At the DFT (PBE) level, alpha-MnSO4 shows a volume of 12.6 Å³/atom. In the lab, it shows a volume of 12.09 Å³/atom (diffraction). According to B3LYP, orthorhombic YF3 has a calculated least direct gap of 10.11 eV. According to DFT (PBE), sursassite (Mn2Al3Si3O11(OH)3) has a spin moment of Mn of 4.18 μB. At the G0W0 from HSE06 level, cadmoindite (CdIn2S4) (using the r²SCAN-relaxed structure) shows a calculated band gap of 2.61 eV. Measurements on it find a band gap of 2.3 eV (spinel). According to r2SCANh, wurtzite CdS in P63mc (remark: the highest of several in any direction) has a LO phonon at Γ of 300 cm⁻¹. Measurements on CdS (P63mc) find a zone-centre LO phonon of 304 cm⁻¹ (wurtzite). According to revPBE+D3, RbPb2Br5 in I4/mcm has a calculated band gap of 3.05 eV. Measurements on RbPb2Br5 (I4/mcm) find an optical gap of 3.51 eV (tetragonal layered, powder, optical absorption spectroscopy). At the vdW-DF3-opt2 level, gamma'-MoC in P63/mmc shows a lattice constant a of 3.001 Å and a lattice constant c of 10.673 Å. Experiment gives MoC (P63/mmc) a = 2.932, c = 10.97 Å (γ', TiP type, probably stabilised by oxygen or other impurities). At the PBE0 level, CsCl-type TlI in Pm-3m shows a formation energy of -0.72 eV/atom. In experiments on TlI (Cmcm), the formation enthalpy is -123.8 kJ/mol (298 K). According to r2SCAN+U, NdFeO3 perovskite has a formation energy of -2.81 eV/atom. When it is measured, the formation enthalpy is -1362 kJ/mol (298.15 K). According to optB86b-vdW, monoclinic WO2 has a magnetic moment of 0.00 μB/atom. According to r2SCAN+D4, Ag2MoO4 in Fd-3m has a highest phonon at Γ with LO-TO splitting of 869 cm⁻¹. According to B3LYP, sulvanite Cu3VS4 (remark: the highest polar mode's) has a TO phonon at Γ of 445 cm⁻¹. At the DFT (PBEsol) level, SnGeS3 in P21/c shows a lattice constant a of 7.216 Å, a lattice constant b of 10.030 Å, a lattice constant c of 6.828 Å and a cell angle β of 105.13 degrees. Measurements on it find b = 10.22, c = 6.873 Å (on the paper's own axes). At the DFT (r2SCAN) level, FeGe2 in I4/mcm (remark: in its own antiferromagnetic order) shows a magnetic moment of 0.00 μB/atom. At the r2SCAN-L level, Heusler Ni2HfAl in Fm-3m shows a spin moment of Ni of 0.00 μB. At the HSE06 with spin-orbit coupling level, KAg2PS4 in I-42m (on the r2SCAN structure) shows a calculated band gap of 2.27 eV. Experiment gives KAg2PS4 (I-42m) an optical gap of 2.92 eV (at an unstated temperature, from a Tauc plot).